r2SCAN gives monoclinic Ba1 Na1 O7 Sc1 Si2 (P21/m) a volume per atom of 13.4 Å3/atom. Experimentally, it has a volume of 13.35 Å³/atom (diffraction).
HSE06 + spin-orbit coupling gives rhombohedral Cd1 In1 S1 Sb1 (R3m) an undoped Seebeck coefficient at 300 K in the density-of-states scattering model of -115 μV/K, an undoped Seebeck coefficient at 600 K in the density-of-states scattering model of -79 μV/K and an undoped Seebeck coefficient at 900 K in the density-of-states scattering model of -70 μV/K.
r2SCAN gives monoclinic Bi1 Cr2 Ga1 S6 (P21/m) (T/K = 300) a frequency below which phonons contribute 50% of κ_L of 72 cm-1 and a frequency below which phonons contribute 90% of κ_L of 157 cm-1.
r2SCAN+rVV10 predicts that monoclinic Au1 S1 (C2/m) has an average on-site IFC (Au) of 178 N/m and an average on-site IFC (S) of 174 N/m.
HSE06 + spin-orbit coupling predicts that p-type conduction in monoclinic H2 Li1 O2 P1 (C2/m) has a S (300 K, doping 1e+18 cm⁻³) of 719 μV/K, a S (300 K, doping 1e+19 cm⁻³) of 520 μV/K, a S (300 K, doping 1e+20 cm⁻³) of 324 μV/K and a S (300 K, doping 1e+21 cm⁻³) of 144 μV/K.
r2SCAN+rVV10 predicts that orthorhombic Au2 Cs2 Te4 Ti1 (C222) has a volume per atom of 34.0 Å3/atom.
r2SCAN+U gives Ba2LaMoO6 (P21/c) a one-dimensional rms displacement of Ba atoms at 298 K of 0.101 angstrom, a one-dimensional rms displacement of La atoms at 298 K of 0.073 angstrom, a one-dimensional rms displacement of Mo atoms at 298 K of 0.063 angstrom and a one-dimensional rms displacement of O atoms at 298 K of 0.119 angstrom.
r2SCAN gives RbEu3F10 (Fm-3m) (at 300 K) a median phonon mean free path for heat conduction of 21 nm, a median group velocity of heat-carrying phonons of 2.2 km/s and a median lifetime of heat-carrying phonons of 8.0 ps.
r2SCAN predicts that ThCr2Si2-type BaPd2As2 has a formation energy from the elements of -0.83 eV per atom.
r2SCAN predicts that ferroelectric orthorhombic HfO2 has a hole Fröhlich coupling constant of 3.4 and an electron polaron coupling constant α of 3.3.
HSE06 gives monoclinic Ca2 Ga1 Ir1 O6 (C2/m) a high-frequency dielectric constant ε_∞ of 5.65, a n of 2.38, a birefringence of 0.054, a reflectance R (hν < E_g) of 0.166 and an optical polarizability of 16.3 Å³ per formula unit.
r2SCAN predicts that monoclinic Ag2 Pd1 Pt3 S8 (P2/m) (T/K = 600) has a phononic part of the thermal conductivity for heat flow along the crystallographic a axis of 2.0 W/(m K), a LTC along the b-axis of 2.6 W/(m K) and a lattice thermal conductivity along the c axis of 2.1 W/(m K).
r2SCAN + spin-orbit coupling predicts that electrons as charge carriers in post-perovskite MgGeO3 (Cmcm) has a S (300 K, doping 1e+18 cm⁻³) of -346 μV/K, a S (300 K, doping 1e+19 cm⁻³) of -162 μV/K and a S (300 K, doping 1e+20 cm⁻³) of -46 μV/K.
r2SCAN+U gives Ba3NiIr2O9 (P63/mmc) (remark: without LO-TO splitting) a highest phonon wavenumber at q = 0 (without LO–TO splitting) of 738 cm-1.
r2SCAN gives alpha-Ca(BH4)2 (Fddd) (remark: has imaginary modes) a static dielectric constant κ of 5.6.
HSE06 + spin-orbit coupling predicts that tetragonal Ba4 Hf3 S10 (I4/mmm) has a Seebeck coefficient along a at zero doping and T = 900 K of -623 μV/K and a Seebeck tensor component S_cc at 900 K without doping of 863 μV/K.